[DFT-PBEsol] GaAlN2 [P3m1, no. 156]: lowest zone-center optical phonon frequency (negative if imaginary) = 181.2 cm^-1, ε∞ (isotropic average) = 5.128, directionally averaged long-wavelength refractive index = 2.264, refractive index difference ne − no = 0.037 [experiment: Al0.5Ga0.5N (alloy, P63mc): electronic permittivity = 4.4 (film, in the basal plane, infrared ellipsometry)]